Simulation summary

Ga4NP2As (P3m1), (11-20) surface, 3.7 Å film / HSE / electron affinity (EA): 3.0 eV
(100)-oriented ordered Cs0.5Li0.5Cl surface (P4/nmm, #129), t_film = 12.1 Å / HSE / electron affinity (EA): 1.1 eV
(001)-oriented ordered PbS0.25Se0.5Te0.25 surface (C2/m, #12), t_film = 21.3 Å / HSE06@PBE / electron affinity (EA): 4.3 eV
TaMoReS6 (Cm, #8), two-dimensional crystal, 1L nanosheet / DFT-LDA / electron affinity (EA): 4.6 eV
LaSeCl (Pnma), (100) surface, 18.8 Å film / r²SCAN / electron affinity (EA): 4.4 eV
CaCO3-IIIb (P-1), (010) surface, 12.1 Å film / DFT-LDA / electron affinity (EA): 2.2 eV
Sr3As2 (Immm), (010) surface, 8.9 Å film / r²SCAN / electron affinity (EA): 2.7 eV
(100)-oriented CsRbOsO4 surface (I-4, #82), t_film = 13.2 Å / r²SCAN / electron affinity (EA): 3.3 eV
HfSeTe (C2/m), sheet, 3 layers / r2SCAN+D3(BJ) / electron affinity (EA): 4.9 eV
(10-10)-oriented Na3LaCl6 surface (R-3, #148), t_film = 8.1 Å / r2SCAN+rVV10 / electron affinity (EA): 3.0 eV
RbK2Bi (P-6m2), (11-20) surface, 15.4 Å film / r2SCAN+D4 / electron affinity (EA): 2.5 eV
MnS2 (R-3m), sheet, 1 layer / r2SCAN+rVV10 / electron affinity (EA): 5.4 eV
(100)-oriented KGeNO surface (Pca21, #29), t_film = 11.5 Å / GAM / electron affinity (EA): 2.2 eV
(010)-oriented CuMnBiSe3 surface (P21/m, #11), t_film = 7.9 Å / r²SCAN (remark: not the ground state) / electron affinity (EA): 4.3 eV
GeS (P3m1), sheet, 2 layers / rVV10 (remark: doubtful) / electron affinity (EA): 5.1 eV; vs experiment: GeS (Pnma): electron affinity = 4.11 eV (photoemission ionisation energy minus band gap)
(010)-oriented Pb5HgTe6 surface (C2/m, #12), t_film = 13.5 Å / GGA-PBEsol / electron affinity (EA): 3.9 eV
InSb3STe5 (Cm, #8), two-dimensional crystal, 1L nanosheet / HSE06+D3 (remark: doubtful) / electron affinity (EA): 4.5 eV
CaAuBi (F-43m), (110) surface, 4.8 Å film / r2SCAN+SOC / electron affinity (EA): 3.3 eV
(100)-oriented Pb3SSeTe surface (C2/m, #12), t_film = 19.5 Å / DFT-LDA / electron affinity (EA): 4.1 eV
(010)-oriented Li2PbGeS3Se surface (Cm, #8), t_film = 18.4 Å / EV93 / electron affinity (EA): 2.5 eV
(100)-oriented Li5CuO4 surface (C2/m, #12), t_film = 8.9 Å / TPSS / electron affinity (EA): 4.4 eV
Tl4ZrTe4 (C2/m), (110) surface, 16.2 Å film / r²SCAN / electron affinity (EA): 3.8 eV
Mg2TaN3, (100) slab, ~10 Å thick ({11-20} of the parent hexagonal lattice), outermost Mg replaced by Zn / r²SCAN / electron affinity (EA): 3.2 eV
(11-20)-oriented In2Al2N3P surface (P3m1, #156), t_film = 5.1 Å / r²SCAN / electron affinity (EA): 4.2 eV